Simulation summary

Compound  Space group  System  Method  Remark  Result  measured
Ruddlesden-Popper Sr2ZrO4  I4/mmm  -  r²SCAN  -  lattice constant a 4.123 Å; lattice constant c 12.78 Å; density 5.051 g/cm³; mean distance to the nearest neighbour 2.172 Å; shortest distance from Sr to its first shell of neighbours 2.401 Å; longest distance from Sr to its first shell of neighbours 2.401 Å  -
rhombohedral Na2BiSbO6  R3  (0001)-plane biaxial strain: -1%  r²SCAN  -  calculated band gap 2.3 eV  -
tetragonal Tb2BiO2  I4/mmm  (100)-plane biaxial strain: +3%  r²SCAN  -  net magnetic moment 2.4 μB/atom  -
tetragonal La2ZnSnO6  P4/mmm  -  PBEsol  doubtful  hole mass (harmonic mean over directions) 0.677 m_e  -
trigonal HfVPtTe6  P3m1  -  PBE+D3(BJ)  -  lattice constant a 3.902 Å; lattice constant c 17.75 Å; density 8.440 g/cm³; mean distance to the nearest neighbour 2.756 Å; shortest distance from Pt to its first shell of neighbours 2.666 Å; longest distance from Pt to its first shell of neighbours 2.670 Å  -
trigonal Hf3AuZn2  P-3m1  +1% strain applied along the [0001] axis  PBEsol  -  lattice constant a 4.647 Å; lattice constant c 5.781 Å; density 13.26 g/cm³; mean distance to the nearest neighbour 2.845 Å; shortest distance from Au to its first shell of neighbours 2.865 Å; longest distance from Au to its first shell of neighbours 2.890 Å  -
B2 InY  -  -  LDA  -  volume 25 Å³/atom  volume = 27.65 Å³/atom (diffraction)
rhombohedral ordered Ga0.4Al0.6As  R3m  -  PBE  -  volume 24 Å³/atom  -
trigonal ZrTa3Nb4N8  P3m1  (0001) in-plane biaxial strain of +1.5%, no out-of-plane cell relaxation  WC  -  density of states within about 0.4 eV of the Fermi level 0.256 states/eV per atom  -
orthorhombic aluminum orthoniobate (AlNbO4)  Cmmm  -  PBE  -  formation energy -2.8 eV/atom  -
cubic lithium bromide (LiBr)  Fm-3m  in the unit cell of LiCl  r²SCAN  -  Poisson's ratio (Hill average) 0.253; longitudinal speed of sound in a polycrystal 5.307 km/s; transverse speed of sound in a polycrystal 3.051 km/s; elastic Debye temperature 396.3 K  unstrained LiBr (NaCl structure, Fm-3m): longitudinal speed of sound = 3.622 km/s (polycrystal, derived from elastic constants and density, VRH average), transverse speed of sound = 2.072 km/s (polycrystal, derived from elastic constants and density, VRH average); unstrained LiBr (rock salt, Fm-3m): Poisson's ratio = 0.259 (300 K, Hill average of single-crystal elastic constants, ultrasonic pulse); unstrained LiBr (rocksalt, Fm-3m): Debye temperature = 274 K (calorimetric, low-temperature limit)
cubic WNi2Al  Fm-3m  at 16 gigapascals  PET-OMAD-S (machine-learned potential)  without LO-TO splitting  highest zone-center phonon frequency 344 cm-1  -
monoclinic B3Al3As3Bi2Sb  Cm  -  PBE  -  formation energy 0.1 eV/atom  -
tetragonal trimolybdenum phosphide (Mo3P)  I-42m  +1.6% strain applied along the [100] axis  MACE-MPA-0 (machine-learned potential)  -  energy relative to the unstrained cell 1.588 meV/atom; uniaxial stress, positive in tension 2.248 GPa  -
rocksalt lithium fluoride  -  -  PBE  -  density 2.575 g/cm³; mean distance to the nearest neighbour 2.030 Å; lattice constant a 4.059 Å; mean distance from the F site to its 6 nearest neighbours 2.030 Å  density = 2.6406 g/cm³ (293 K), a = 4.025 Å (rock salt)
monoclinic MoFeB8  C2/m  -  PET-OMat-S (machine-learned potential)  -  shear modulus (Hill average) 199.5 GPa; Young's modulus (Hill average) 475.9 GPa; Poisson's ratio (Hill average) 0.193; longitudinal speed of sound in a polycrystal 10.26 km/s; transverse speed of sound in a polycrystal 6.330 km/s; elastic Debye temperature 1042 K  -
monoclinic ZrTa2C3  P2/m  -  PBEsol  -  formation energy -0.8 eV/atom  -
tetragonal Hf2GeSiO8  I-4m2  in the unit cell of Hf2SnSiO8  PBEsol+U  -  hole mass (harmonic mean over directions) 2.250 m_e  -
rhombohedral In6AlP5As2  R3m  -  GFN1-xTB (tight binding)  -  volume 26 Å³/atom  -
Nb4Ag  I4/mmm  -  SevenNet-l3i5 (machine-learned potential)  doubtful: it relaxed to a cell whose proportions differ from the given one's by over 8%  lowest optical phonon at the zone centre (negative if imaginary) 96.13 cm⁻¹  -
orthorhombic Mo2RuCoSi2  Pmmm  (001)-plane biaxial strain: +2.4%  RPBE  -  density of states within about 0.2 eV of the Fermi level 0.695 states/eV per atom  -
Zr3Fe4Sb2  P-62m  at 6 GPa  PBEsol  -  calculated band gap 0.0 eV  -
hexagonal Ge3C  P6_3mc  -  PET-OMat-S (machine-learned potential)  -  shear modulus (Hill average) 46.83 GPa; Young's modulus (Hill average) 117.8 GPa; elastic constant C11 127.8 GPa; elastic constant C12 46.00 GPa; elastic constant C13 52.54 GPa; elastic constant C33 185.9 GPa  -
monoclinic GaB3P4  Cm  -  GFN1-xTB (tight binding)  without LO-TO splitting  highest zone-center phonon frequency 715 cm-1  -
scheelite-type sodium technetate(VII)  -  -  B3LYP  -  calculated band gap 4.6 eV  -
orthorhombic GeSi3C3Sn  Pmm2  +1.5% strain applied along the [100] axis  PET-MAD-S 1.6 (machine-learned potential)  -  volume 14 Å³/atom  -
cubic ordered Ge0.125Si0.875  P-43m  (001)-plane biaxial strain: -2.25%  Tersoff (force field)  without LO-TO splitting  highest zone-center phonon frequency 546 cm-1  -
hexagonal silicon(IV) selenide (SiSe2)  P6_3/mmc  -  PBEsol+D3  -  volume 19 Å³/atom  SiSe2 (Ibam): volume = 28.25 Å³/atom (diffraction)
tetragonal CsInCl4  P4_2/nmc  -  HSE06@PBE  -  calculated band gap 5.2 eV  -
trigonal Co2OTe  P3m1  +3.6% strain applied along the [11-20] axis  PBEsol  -  mean transverse strain -1.546 %  -
tetragonal LiNd2AgBi4  P-4m2  -  rSCAN  -  calculated band gap 0.0 eV  -
monoclinic La2ScAlO6  C2/m  -  r²SCAN  -  shortest distance from La to its first shell of neighbours 2.390 Å; longest distance from La to its first shell of neighbours 2.535 Å  -